DFT results

- trigonal NaNbSeS (P3m1), temperature: 300: Boltzmann equation in PBEsol PBEsol-BTE ⟨κ_lat⟩ at 300 K 8.41 W/(m K)
- CsPb2Ta3O10 (Amm2), gap: HSE06, wavelength: 589, thickness: 500: r²SCAN with independent particles and HSE06's gap, at long wavelengths n(0) (IPA) 2.13, long-wavelength birefringence in the independent-particle approximation 0.027
- LiPt2 (Fd-3m): PBE atomic volume 17.1 Å³/atom; vs expt.: volume = 18.29 Å³/atom (diffraction)
- orthorhombic Sr3Au2O6 (Pmmm): r²SCAN r2SCAN high-frequency relative permittivity 4.04
- cubic Ti2Rh6B (Fm-3m): PBEsol ratio of the resistivity along the least conductive direction to that along the most conductive 1.00, minimum eigenvalue of the electron-phonon resistivity tensor ρe-ph at 300 K 16.02 μΩ·cm, square-wire resistivity ρ (w = 8 nm, T = 300 K) 26.8 μΩ·cm, Drude relaxation time at 300 K 14.6 fs, unscreened plasma energy ħω_p calculated with the PBEsol functional 4.58 eV, Ziman resistivity ρe-ph at T = 77 K 2.18 μΩ·cm
- Rb2PtI6 (Fm-3m): derived from G0W0 from r²SCAN computed absolute difference between the G0W0 band gap and 2.3 eV 0.55 eV
- orthorhombic RbNaNb2O6 (Amm2): r²SCAN magnetic moment per atom 0.00 μB/atom
- tetragonal Rb3In8 (I4/mmm): r²SCAN+rVV10 atomic volume 33.0 Å³/atom
- rhombohedral Pm2GeBr2 (R-3m): vdW-DF3-opt2 E_form -1.49 eV per atom
- Sr2Bi2ICl (P21/m): rev-vdW-DF2 calculated density 6.40 g/cc, DOS at the Fermi level 0.295 per eV per atom
- cubic PdSbAs (P213): r²SCAN transport spin polarisation Pt (negative for minority spin) 0.0 %
- tetragonal LiPdBe (P4/nmm): PBEsol calculated density 5.32 g/cc, DOS at the Fermi level 0.25 per eV per atom
- monoclinic Ga2S3 (C2): PBEsol E_form -0.67 eV per atom; vs expt.: Ga2S3 (Cc): formation enthalpy = -1.065 eV/atom (298 K)
- triclinic KVMoO6 (P-1): r²SCAN calculated density 3.58 g/cc, decomposition energy ΔEd (compound minus competing phases) 14 meV atom⁻¹, crystal binding energy relative to isolated atoms 5.47 eV per atom
- TiSnSb (Fmmm): r²SCAN calculated density 7.33 g/cc, decomposition energy ΔEd (compound minus competing phases) 82 meV atom⁻¹, crystal binding energy relative to isolated atoms 3.79 eV per atom, DOS at the Fermi level 0.51 per eV per atom
- orthorhombic Ca2AcHF6 (Imm2): PBEsol E_form -3.53 eV per atom
- monoclinic Hg3TiGeF10 (P21): r²SCAN magnetic moment per atom 0.00 μB/atom
- orthorhombic BiSeBr (Pnma): r²SCAN, of the electrons alone Δn 0.563, refractive index n 2.779
- orthorhombic NbP3 (Pnma): r²SCAN atomic volume 16.5 Å³/atom
- B2 LaIn: r²SCAN electron-phonon resistivity at 300 K 46.0 μΩ·cm
- orthorhombic Sr2Rh2Ir3B4 (Fmmm): r²SCAN electron–phonon coupling constant times mean square phonon energy in r2SCAN 552 meV², ω_log (r2SCAN) 26.6 meV
- hexagonal NaSnP (P63mc): r²SCAN electronic part of the relative permittivity (εel) 8.97, lowest zone-centre optical mode frequency 37 1/cm, highest zone-centre phonon wavenumber with the longitudinal-optical (LO) correction 323 1/cm
- NaMg4GaP4 (C2/m), gap: HSE06, wavelength: 589, thickness: 500: r²SCAN with independent particles and HSE06's gap variation of the optical absorption onset with polarisation 0.77 eV, absorption coefficient at 589 nm 0.86 per μm, theoretical maximum solar cell efficiency for a film 500 nm thick 15.9 %, ε∞ (IPA) 7.76
- tetragonal KCu2As (P4/nmm): HSE06 with spin-orbit coupling Eg,dir − Eg (HSE06+SOC) 0.00 eV, HSE06 energy gap without minus with spin-orbit interaction 0.02 eV
- NiAs-type PtBi (P63/mmc): r²SCAN+rVV10 atomic volume 22.7 Å³/atom; vs expt.: volume = 22.13 Å³/atom (diffraction)
- cubic ordered Ba0.25Sr0.5Ca0.25 (F-43m): r²SCAN E_form 0.03 eV per atom
- monoclinic Li2GeS2 (P21/m): r²SCAN computed smallest valence-to-conduction band separation at the same k-point 1.41 eV
- Tl3SeI (Cmcm): r²SCAN+rVV10 magnetic moment per atom 0.00 μB/atom
- orthorhombic CaBeB (Pmma): r²SCAN+rVV10 magnetic moment per atom 0.00 μB/atom
- tetragonal KGaTe2 (I-42d): HSE06 computed bandgap 2.13 eV
- orthorhombic Tl2PdSe2 (Cmcm): r²SCAN+rVV10 magnetic moment per atom 0.00 μB/atom
- Sn3W8Se19 (P3): r²SCAN computed bandgap 1.33 eV